## Cs$_2$H$_2$O$_4$Si in #2
r2SCAN + spin-orbit coupling results
band gap E$_g$ including spin-orbit coupling (r2SCAN): 4.65 eV

## MgNbZr$_2$ in #123
r²SCAN results
average net Bader charge per Mg atom: 0.81 e
average net Bader charge per Zr atom: 0.23 e
average net Bader charge per Nb atom: -1.28 e

## C$_8$H$_2$O$_4$Cl$_4$ in #14
r2SCAN+rVV10 results
volume per atom: 13.5 Å^3/atom
measured: volume 14.60 Å³/atom (296 K, diffraction)

## Ga$_3$In$_3$Sn$_8$ in #71
r²SCAN results
total DOS at the Fermi energy calculated with SOC: 0.49 per eV per atom

## CuP3O9 in Cc
r²SCAN results
G-modulus: 51.8 GPa
Young's modulus of elasticity: 125 GPa
Poisson's ratio: 0.20
mass density: 3.26 g/cm³
bulk modulus −V(∂P/∂V): 67.6 GPa
universal anisotropy: 0.30

## NbVCP in P63mc
r²SCAN results
remark: metallic, and in good metals electrons carry most of the heat
K/G: 1.53
longitudinal wave velocity: 8.33 km/s
sound velocity v$_T$ (shear mode): 4.92 km/s
average acoustic velocity: 5.45 km/s
T$_{Debye}$: 702 K
minimal lattice thermal conductivity (k$_{min}$): 1.9 W/(m K)

## S$_6$Sb$_2$Tl$_2$U in #2
r2SCAN+rVV10 results
electron density-of-states effective mass: 11 mₑ
effective DOS N$_c$ (T = 300 K): 9.4e+20 per cm³
CB1–CB2 separation within the CBM spin channel: 0.10 eV
hole effective mass m$_p$*: 23 mₑ
hole DOS mass m$_{dh}$: 13 mₑ
valence band effective density of states N$_v$ at 300 K: 1.1e+21 per cm³

## Ru$_2$Si in #139
HSE results
calculated E$_{gap}$: 0.00 eV

## Li4RhIrO6 in C2
r²SCAN results
ΔH$_f$: -1.58 eV/atom

## CuHf$_2$In$_2$Ni$_3$ in #156
r²SCAN results
absorptive part of the interband relative permittivity at 3 eV: 16
absorptive part of the interband relative permittivity at 5 eV: 10

## CrMo$_2$W in #216
r²SCAN results
calculated E$_{gap}$: 0.00 eV

## PrNi9Si2 in I41/amd
r²SCAN results
real dielectric function ε$_1$(633 nm): -11
ε″(633 nm): 24

## GeSc$_6$Se$_2$Te$_3$ in #12
r²SCAN results
abs. cross section per particle volume (small sphere in water, 400–700 nm): 15 μm²/μm³
abs. cross section per particle volume (small sphere in water, 700–1350 nm): 13 μm²/μm³

## Ag$_2$MgSr$_5$ in #140
r²SCAN results
absorptive part of the interband relative permittivity at 3 eV: 2.5
absorptive part of the interband relative permittivity at 5 eV: 2.0

## Ca$_2$CrO$_6$Ru in #14
r2SCAN+U results
Cr NQCC (absolute value): 1.76 MHz
Cr NQR frequency ν$_{NQR}$ (highest line): 0.959 MHz
Ru-site V$_{zz}$: -1.04 ×10²¹ V/m²
quadrupole asymmetry parameter for ruthenium: 0.34
Ru NQCC (absolute value): 11.5 MHz
Ru NQR frequency ν$_{NQR}$ (highest line): 3.38 MHz

## CrNiRb$_2$S$_4$ in #70
r2SCAN+rVV10 results
formation energy relative to the convex hull: 52 meV/atom
E$_{coh}$: 3.84 eV/atom
mass density: 3.45 g/cm³

## KZnMnCl5 in C2/c
r2SCAN+U+rVV10 results
VB1–VB2 splitting in the spin channel of the VBM: 0.00 eV

## AuCNb$_3$ in #63
r²SCAN results
average interband ε₂ between 800 and 2500 nm: 44

## Sr2LaPd4Ge4 in Immm
r²SCAN results
G-modulus: 33.5 GPa
Young's modulus of elasticity: 88.9 GPa
Poisson's ratio: 0.33
mass density: 7.17 g/cm³
bulk modulus −V(∂P/∂V): 84.1 GPa
universal anisotropy: 0.13

## AuBaGaSr in #38
r²SCAN results
Ga 4p orbital occupancy per atom: 3.1
occupied Ga 4p band center relative to the Fermi level: -1.57 eV

## ClI in #14
r2SCAN+rVV10 results
calculated smallest same-k valence-to-conduction gap with SOC: 1.64 eV

## BGeNdO$_5$ in #14
r²SCAN results
Nd 5d orbital occupancy per atom: 1.1
Nd 5d-band center vs. VBM (occupied states): -2.75 eV
Ge 4s orbital occupancy per atom: 0.6
Ge 4s-band center vs. VBM (occupied states): -7.63 eV
Ge 4p orbital occupancy per atom: 1.0
Ge 4p-band center vs. VBM (occupied states): -4.40 eV

## C$_4$H$_{10}$N$_{12}$O$_2$ in #9
r2SCAN+rVV10 results
electron effective mass m*: 11.00 mₑ

## chalcopyrite BeP$_2$Si
r²SCAN results
K/G: 1.31
longitudinal wave velocity: 9.05 km/s
sound velocity v$_T$ (shear mode): 5.57 km/s
average acoustic velocity: 6.14 km/s
T$_{Debye}$: 716 K
minimal lattice thermal conductivity (k$_{min}$): 1.7 W/(m K)

## Ir$_9$PtV$_2$ in #123
r²SCAN results
abs. cross section per particle volume (small sphere in water, 400–700 nm): 6.8 μm²/μm³
abs. cross section per particle volume (small sphere in water, 700–1350 nm): 2.2 μm²/μm³

## As$_3$Be$_3$Y in #148
r²SCAN results
ΔH$_f$: -0.66 eV/atom

## Ag$_5$Au$_2$Zn$_4$ in #12
r²SCAN results
minimum Au–Zn interatomic distance: 2.67 Å
shortest Zn–Zn bond length: 2.70 Å
minimum Ag–Zn interatomic distance: 2.72 Å

## Ba2AlSn2 in C2/m
r²SCAN results
optical reflectivity R at 450 nm: 42 %
optical reflectivity R at 550 nm: 45 %
optical reflectivity R at 633 nm: 43 %
optical reflectivity R at 650 nm: 42 %

## Ag$_2$Nb$_3$S$_6$Te in #38
r²SCAN results
average net Bader charge per Ag atom: 0.37 e
average net Bader charge per Nb atom: 1.58 e
average net Bader charge per Te atom: 0.13 e
average net Bader charge per S atom: -0.94 e

## Au$_2$NiO$_6$Tl in #15
r2SCAN+U results
magnetic moment: 0.10 μB per atom

## Mg$_5$Sc$_2$Zr in #38
r²SCAN results
compression modulus: 53 GPa

## AsLaS in #62
r2SCAN + spin-orbit coupling results
valence-band spin splitting: 0.00 meV
valence-band spin-splitting coefficient α: 0.00 eV Å
SOC-induced conduction-band spin splitting: 0.00 meV
spin-splitting strength α in the conduction band: 0.00 eV Å